Calculated properties

[r2SCAN] Sc4As3Te (P63/mmc), Ni_As (site 1 of 2), 1-in-18 replacement: lattice constant a = 3.931 Å, lattice constant c = 25.78 Å, mean distance from the doped site to its 6 nearest neighbours = 2.718 Å, change in volume per atom = -0.439 %
[PBEsol] TbAg2Si2 (I4/mmm): lattice constant a = 4.102 Å, lattice constant c = 10.65 Å [measured: a = 4.13, c = 10.722 Å (diffraction)]
[r2SCAN] HfO2 (Pca21), Mg_Hf, 1-in-8 replacement: lattice constant a = 5.159 Å, lattice constant b = 5.036 Å, lattice constant c = 5.085 Å, mean distance from the doped site to its 7 nearest neighbours = 2.177 Å, change in volume per atom = 0.264 %
[r2SCAN] triclinic IrTe2 (P-1): lattice constant a = 3.989 Å, lattice constant b = 6.833 Å, lattice constant c = 14.60 Å [measured: a = 3.955, b = 6.654, c = 14.434 Å (low-temperature triclinic stripe phase, 220 K, x-ray diffraction, on the paper's own axes)]
[r2SCAN] CaYPd5Si2 (P4/mmm), Sc_Y, 1-in-4 replacement: lattice constant a = 4.144 Å, lattice constant c = 8.882 Å, mean distance from the doped site to its 16 nearest neighbours = 3.128 Å, change in volume per atom = -0.781 %
[r2SCAN] Au7Bi (Fm-3m), Sn substituting for Bi, 1 in 4: lattice constant a = 8.438 Å, mean distance from the doped site to its 12 nearest neighbours = 2.934 Å, change in volume per atom = -1.080 %
[r2SCAN] Sc2CoAs (Amm2): lattice constant a = 3.883 Å, lattice constant b = 3.596 Å, lattice constant c = 9.922 Å
[r2SCAN] Sr5Mg (R32), Zr_Sr (next to 3 Mg and 9 Sr), 1-in-20 replacement: lattice constant a = 7.031 Å, lattice constant c = 20.06 Å, mean distance from the doped site to its 12 nearest neighbours = 3.795 Å, change in volume per atom = -4.034 %
[r2SCAN] LaAuGaAl2 (Imm2): lattice constant a = 4.350 Å, lattice constant b = 4.398 Å, lattice constant c = 10.83 Å, density = 7.370 g/cm³, mean distance to the nearest neighbour = 2.681 Å, shortest distance between two atoms = 2.493 Å
[PBEsol] Rh4Co5 (I4/mmm): lattice constant a = 7.654 Å, lattice constant c = 3.662 Å, density = 10.94 g/cm³, mean distance to the nearest neighbour = 2.482 Å, shortest distance between two atoms = 2.478 Å
[r2SCAN] SrRu4Sb12 (Im-3), Ge substituting for Sb, 1 in 24: lattice constant a = 9.347 Å, mean distance from the doped site to its 4 nearest neighbours = 2.728 Å, change in volume per atom = -0.296 %
[r2SCAN] MgRh2Ni (I-4m2): lattice constant a = 3.745 Å, lattice constant c = 7.637 Å, density = 8.955 g/cm³, mean distance to the nearest neighbour = 2.648 Å, shortest distance between two atoms = 2.648 Å